With r²SCAN, we obtain for CdBaPF (P4/nmm, no. 129) a volume of 22.7 A^3/atom.
With r²SCAN, we obtain for oP10-CrB4 a volume of 7.3 A^3/atom. When CrB4 (Immm) is measured, the volume is 7.45 Å³/atom (diffraction).